Q: What does PET-OMat-S (machine-learned potential) give for Ge1 In1 Mn1 (space group P4/nmm)?
A: The cell volume per atom is 17.8 Å³/atom.

Q: What does DFT-PBEsol give for C1 Cr1 Fe2 Sn1 (space group P4/mmm)?
A: The cell volume per atom is 11.4 Å³/atom.

Task: estimate the DFT-PBEsol result for O8 Sn1 Sr2 Ti2 (space group C2/m).
Answer: cell volume per atom 13.8 Å³/atom

Q: What does DFT-PBEsol give for Ba2 Bi2 Zn1 (space group Ibam)?
A: The cell volume per atom is 36.6 Å³/atom.
When Ba2 Bi2 Zn1 (Ibam) is measured, the volume is 36.96 Å³/atom (200 K, diffraction).

Task: estimate the DFT-r2SCAN result for Sr1 Te3 (space group P-421m).
Answer: cell volume per atom 33.7 Å³/atom

Task: estimate the DFT-r2SCAN result for calcium indium sulfide (CaIn2S4) (space group I422).
Answer: cell volume per atom 24.6 Å³/atom
When CaIn2S4 (Fd-3m) is measured, the volume is 22.33 Å³/atom (diffraction).

Q: What does PET-MAD-S 1.6 (machine-learned potential) give for As2 In5 P3 (space group C2)?
A: The cell volume per atom is 26.8 Å³/atom.

Task: estimate the AM05 result for TaNbS8 (space group P422).
Answer: cell volume per atom 18.3 Å³/atom

Q: What does vdW-DF3-opt1 give for Al1 Co2 Nb2 (space group Immm)?
A: The cell volume per atom is 14.1 Å³/atom.

Task: estimate the DFT-HSE06 result for TlCrF6 (space group R-3).
Answer: cell volume per atom 14.4 Å³/atom

Task: estimate the MACE-MPA-0 (machine-learned potential) result for Ag2O (space group Pnma).
Answer: cell volume per atom 14.8 Å³/atom
Experimentally, Ag2O (Pn-3m) has a volume of 17.50 Å³/atom (diffraction).

Q: What does SCAN+rVV10 give for cesium metaniobate (CsNbO3) (space group P4mm)?
A: The cell volume per atom is 17.7 Å³/atom.
In experiments on CsNbO3 (P21/c), the volume is 18.67 Å³/atom (diffraction).

Task: estimate the DFT-PBEsol result for FePtPd14 (space group Amm2).
Answer: cell volume per atom 14.5 Å³/atom

Task: estimate the rVV10 result for Fe1 H1 Zr1 (space group Pmma).
Answer: cell volume per atom 11.8 Å³/atom

Q: What does PET-OMat-S (machine-learned potential) give for Hf5Al4 (space group P63/mcm)?
A: The cell volume per atom is 19.4 Å³/atom.

Q: What does r2SCAN+D3(BJ) give for C13H10N4O5 (space group C2) (under an applied pressure of 1 GPa)?
A: The cell volume per atom is 9.0 Å³/atom.
When C13H10N4O5 (C2) at ambient pressure is measured, the volume is 9.89 Å³/atom (120 K, diffraction).

Q: What does DFT-PBEsol give for Al5 In1 P3 Sb3 (space group P3m1) (ε_biax = -0.8% in the (0001) plane)?
A: The cell volume per atom is 25.1 Å³/atom.

Task: estimate the DFT-r2SCAN result for Mg1 Pd4 Zn3 (space group P4/mmm).
Answer: cell volume per atom 14.3 Å³/atom

Task: estimate the DFT-r2SCAN result for Al1 In1 S2 Te2 Zn1 (space group C2).
Answer: cell volume per atom 27.7 Å³/atom

Task: estimate the LDA+U result for Ag1 F6 In1 V1 (space group F-43m).
Answer: cell volume per atom 16.0 Å³/atom

Task: estimate the HSE06+D3(BJ) result for Ba1 Br1 Pb1 (space group R-3m).
Answer: cell volume per atom 35.8 Å³/atom

Task: estimate the DFT-PBEsol result for Co4 Mo1 Ni2 W1 (space group Cmmm) (ε_biax = -2.4% in the (010) plane).
Answer: cell volume per atom 11.0 Å³/atom

Q: What does PET-OMat-S (machine-learned potential) give for La2Pd (space group Pnma)?
A: The cell volume per atom is 29.5 Å³/atom.

Task: estimate the DFT-PBEsol result for TiNbC (space group P-3m1) (P-3m1 order with 25% unlike pairs).
Answer: cell volume per atom 13.3 Å³/atom

Task: estimate the MACE-MPA-0 (machine-learned potential) result for Hf1 O1 Se1 (space group P4/nmm).
Answer: cell volume per atom 14.6 Å³/atom

Task: estimate the AM05 result for Ag1 O8 W3 (space group C2/m).
Answer: cell volume per atom 24.9 Å³/atom

Task: estimate the DFT-r2SCAN result for Ga5 In2 P1 Sb6 (space group R3m) (under an applied pressure of 0.5 GPa).
Answer: cell volume per atom 29.1 Å³/atom

Task: estimate the DFT-PBEsol result for As1 Cu5 Mn1 (space group P4/mmm) (under an applied pressure of 5 GPa).
Answer: cell volume per atom 12.8 Å³/atom

Task: estimate the DFT-PBEsol result for Br3 H4 N1 Ni1 (space group P63).
Answer: cell volume per atom 15.7 Å³/atom

Q: What does DFT-PBEsol give for Cd6 Pt1 Sr1 (space group P4/mmm)?
A: The cell volume per atom is 24.1 Å³/atom.

Task: estimate the PET-OMat-S (machine-learned potential) result for Fe4 Ni1 Pt5 (space group P4/mmm).
Answer: cell volume per atom 13.8 Å³/atom

Q: What does rev-vdW-DF2 give for S2 Se2 Ti1 W1 (space group P3m1)?
A: The cell volume per atom is 19.6 Å³/atom.